| compound | space group | case | measured | functional | volume per atom [Å³/atom] |
|---|---|---|---|---|---|
| SbSeI | Pnma | +2.25% biaxial strain in the (001) plane | unstrained SbSeI (Pnma): volume = 31.15 Å³/atom (diffraction) | r²SCAN+D3(BJ) | 32.9 |
| In5IrYb | #123 | - | volume = 22.57 Å³/atom (diffraction) | LAK | 24.1 |